Simulation summary

## arsenious sulfide [No. 161]
r2SCAN+rVV10 results
formation enthalpy: -0.1 eV per atom
observed: As2S3 (orpiment, P21/c): formation enthalpy = -91.6 kJ/mol (298.15 K)

## Ca2YbRuO6 [No. 14]
r²SCAN results
computed E_gap: 0.7 eV

## PbIn4Te3 [No. 140]
GGA-PBE results
formation enthalpy: -0.2 eV per atom

## RbRuO2F2 [No. 123]
r2SCAN+rVV10 results
largest atom-resolved magnetic moment: 0.71 μ_B
μ_0M_s: 0.00 T
spin polarization ratio at the Fermi energy (absolute value): 0.0 %
energy change from FM to the most stable non-FM ordering: -20 meV per magnetic atom

## LiSr2Ir3 [No. 166], spin-unpolarized
r²SCAN results
formation enthalpy: -0.3 eV per atom

## RhPtAg2Cd4 [P4/mmm]
r2SCAN+rVV10 results
V/N: 17 Å³/atom

## Mn2VO4 [No. 12]
r²SCAN results
magnetic moment per atom: 0.4 μB per atom

## Mn2CrI7 [No. 5]
r2SCAN+U results
V/N: 42 Å³/atom

## antifluorite dimagnesium silicide
r²SCAN results
high-frequency dielectric constant ε∞ (r2SCAN): 12.77
observed: electronic permittivity = 13.3

## Nb5Ge3 [I4/mcm]
r²SCAN results
magnetic moment per atom: 0.0 μB per atom

## Cs3MnFe2O6 [I-42d]
r2SCAN+U results
formation enthalpy: -1.8 eV per atom

## K4NaAl5Te10 [No. 87]
HSEsol results
computed Eg^SOC: 2.20 eV
density ρ: 4.32 g cm⁻³
decomposition energy (negative if stable): 2 meV/atom

## w-BN [P63mc]
GGA-PBE results
formation enthalpy: -1.2 eV per atom
observed: formation enthalpy = -262 kJ/mol (w-BN (wurtzitic), 298 K, derived from measured w-BN to h-BN transformation enthalpy, differential scanning calorimetry)

## NaPtGe [No. 198]
r²SCAN results
magnetic moment per atom: 0.0 μB per atom

## Cs3TaTe4 [No. 161]
r²SCAN results
V/N: 49 Å³/atom

## MgAu2O6 [No. 162]
HSE results
computed minimum direct energy gap: 2.65 eV

## Li2B2S5 [No. 63]
r²SCAN results
formation enthalpy: -0.8 eV per atom

## gadolinium oxytelluride [No. 139]
GGA-PBE results
V/N: 20 Å³/atom
observed: volume = 19.67 Å³/atom (diffraction)

## YC2O4Br3 [No. 12]
r2SCAN+rVV10 results
density ρ: 3.04 g cm⁻³
cohesive energy per atom: 5.17 eV per atom

## AgNiF4 [No. 2]
GGA-PBE results
density ρ: 4.80 g cm⁻³
decomposition energy (negative if stable): 29 meV/atom
cohesive energy per atom: 3.39 eV per atom
Fermi-level density of states: 0.45 per eV per atom

## diamminedichloronickel(II) [No. 44]
r2SCAN+rVV10 results
largest atom-resolved magnetic moment: 1.52 μ_B
μ_0M_s: 0.00 T
energy change from FM to the most stable non-FM ordering: -93 meV per magnetic atom

## orthorhombic zirconium ruthenium phosphide
r²SCAN results
V/N: 15 Å³/atom

## Ag3O [No. 162]
optB86b-vdW results
V/N: 15 Å³/atom
observed: volume = 15.16 Å³/atom (diffraction)

## AgGaP2Se6 [No. 163]
r2SCAN+rVV10 results
density ρ: 5.03 g cm⁻³
decomposition energy (negative if stable): 6 meV/atom
cohesive energy per atom: 3.22 eV per atom
observed: AgGaP2Se6 (β, trigonal): density = 5.05 g/cm³ (calculated from lattice parameters, X-ray density)

## NaNi3ScO5 [No. 10]
r²SCAN results
formation enthalpy: -1.9 eV per atom

## NaMo3Se3 [No. 176]
r²SCAN results
density ρ: 6.08 g cm⁻³
decomposition energy (negative if stable): -39 meV/atom
cohesive energy per atom: 4.40 eV per atom

## caesium hexafluorozirconate [No. 164]
r²SCAN results
high-frequency dielectric constant ε∞ (r2SCAN): 2.25

## iron(III) arsenate [No. 152]
r2SCAN+U results
computed E_gap: 3.3 eV

## LuHfPt2Pb [No. 136]
r²SCAN results
V/N: 20 Å³/atom

## Pb2BiO2(PO4) [Cmc21]
HSE results
computed minimum direct energy gap: 4.10 eV

## LiTi2Cl6 [No. 43]
GGA-PBE results
largest atom-resolved magnetic moment: 1.12 μ_B
μ_0M_s: 0.18 T
energy change from FM to the most stable non-FM ordering: 42 meV per magnetic atom

## beta-mercury diiodide
r2SCAN+D4 results
density ρ: 6.14 g cm⁻³
decomposition energy (negative if stable): -69 meV/atom
observed: density = 6.094 g/cm³ (β (yellow, orthorhombic))